First-principles data

* tetragonal Zn$_4$SbPI$_2$ (I$\bar{4}$2m): HSE calculated band gap 2.10 eV
* rhombohedral TmHO (R$\bar{3}$m): HSE (remark: 4f levels left out) calculated band gap 4.09 eV
* trigonal In$_2$GaSiS$_3$ (P$\bar{3}$m1): HSE06+D3 calculated band gap 1.59 eV
* trigonal CdInGeAsSeCl$_2$ (P$\bar{3}$m1): HSE calculated band gap 1.75 eV
* trigonal AgTe$_2$ (P$\bar{3}$m1): r²SCAN+D4 calculated band gap 0.00 eV
* orthorhombic YAlO$_3$: HSE calculated band gap 7.36 eV
* ZrO2 (Pbcn): HSE calculated band gap 5.96 eV; vs lab value: ZrO2 (phase not stated): band gap = 5.8 eV (indirect)
* PbCa$_{6}$N$_{2}$Se (Fm-3m): HSE calculated band gap 0.93 eV
* monoclinic LaTaO$_4$ (C2/c): HSE calculated band gap 5.69 eV
* rhombohedral K$_2$Na$_2$BeP$_2$ (R$\bar{3}$m): HSE calculated band gap 1.76 eV
* orthorhombic NO$_2$F (Cmcm): HSE calculated band gap 6.46 eV
* wurtzite AlN (P63mc): HSE calculated band gap 5.60 eV; vs lab value: band gap = 6.2 eV (wurtzite, 300 K, direct)
* rhombohedral Na$_3$TlF$_6$ (R3): HSE calculated band gap 5.47 eV
* rhombohedral Pb$_2$FeNbO$_6$ (R3): r²SCAN+U calculated band gap 2.38 eV; vs lab value: PbFe0.5Nb0.5O3 (perovskite, Cm): band gap = 2.55 eV (powder, UV-Vis spectroscopy)
* trigonal Sr$_3$Ti$_2$TaO$_9$ (P$\bar{3}$c1): r²SCAN calculated band gap 0.00 eV
* orthorhombic CsRbIr$_2$Ta$_2$O$_{12}$ (Imm2): HSE calculated band gap 1.42 eV
* MgSn2O5 (Cc): HSE calculated band gap 3.79 eV
* orthorhombic BiSbSe$_3$ (Pnma): HSE06+D3 calculated band gap 1.18 eV
* monoclinic VTeCl$_3$OF$_4$ (Cm): HSE calculated band gap 4.03 eV
* hexagonal NaH (P6$_3$/mmc): r²SCAN calculated band gap 3.99 eV
* monoclinic Zr$_4$TaN$_7$ (C2/m): HSE calculated band gap 0.58 eV
* orthorhombic Sn$_5$Ge (Ccce): r²SCAN calculated band gap 0.31 eV
* cubic HfSi (F$\bar{4}$3m): HSE calculated band gap 0.55 eV
* K3Bi2InS6 (C2/m): HSE calculated band gap 2.48 eV